MgAg in P4/mmm, point defect Pt_Ag, +1.5% (001) epitaxial strain, dopant fraction 1/16 / PBE / unit-cell edge length a: 3.383 Å / c-axis lattice parameter: 3.242 Å / mean dopant–neighbour distance over the 14 closest atoms: 3.041 Å / change in cell volume per atom: -1.094 %
GaSb(110) slab, 6.6 Å thin film / revPBE / computed min. direct gap: 0.606 eV [observed: bulk GaSb (ZnS type, F-43m): band gap = 0.7 eV (298 K)]
TiW₄ in R-3m / revPBE (remark: doubtful: it includes the strain energy of another functional's geometry) / formation enthalpy: -0.09 eV per atom
HfNb₂CN₂ in P-3m1 / PBEsol / density of electronic states g(E) within roughly 0.4 eV on either side of the Fermi level: 0.360 states/eV per atom
3R-InSe, two-dimensional crystal, 2-layer slab / HSE06@PBE / E_vac − E_CBM: 4.36 eV [observed: InSe (layered, R3m): electron affinity = 4.45 eV (few layers)]
YScGa4N6 in Cm / SevenNet-l3i5 (machine-learned potential) / G_VRH: 58.62 GPa / isotropic Young's modulus in the Voigt–Reuss–Hill (VRH) scheme: 155.6 GPa / Voigt-Reuss-Hill Poisson ratio ν_VRH: 0.327
TiNbRuAl₂(110) slab in I4mm, 6.5 Å thin film / PBEsol / work function φ: 4.30 eV
MoReS4 in Pmmn / PBE+D3(BJ) / formation enthalpy: -0.72 eV per atom
AlAs / HSE06@PBE / computed widest gap in the density of states around EF: 2.130 eV / computed HOMO-LUMO energy gap ΔEHL: 2.130 eV [observed: band gap = 2.23 eV (zincblende, 0 K)]
Mg₄TeSSe₂ in I-42m / PET-MAD-S 1.6 (machine-learned potential) / G_VRH: 17.53 GPa / isotropic Young's modulus in the Voigt–Reuss–Hill (VRH) scheme: 46.72 GPa / highest Gamma-point phonon wavenumber of the calculated cell: 325.7 1/cm / E_mix (ref. Mg₂SSe and Mg₂TeSe, both P-4m2): 3.108 meV/atom / Voigt-Reuss-Hill Poisson ratio ν_VRH: 0.333 / vL (polycrystal): 4.687 km/s
stishovite (SiO₂) in P4₂/mnm, point defect N_O, +1% (001) epitaxial strain, dopant fraction 1/16 / PBE / net magnetic moment of the simulation cell (spin only): 1 μ_B
WMo₃Se₂Te₆ in P3m1, point defect S_Se (next to 3 W), 1/6 substitution / MACE-MPA-0 (machine-learned potential) (remark: doubtful: it includes the strain energy of another functional's geometry) / substitutional energy: -0.09 eV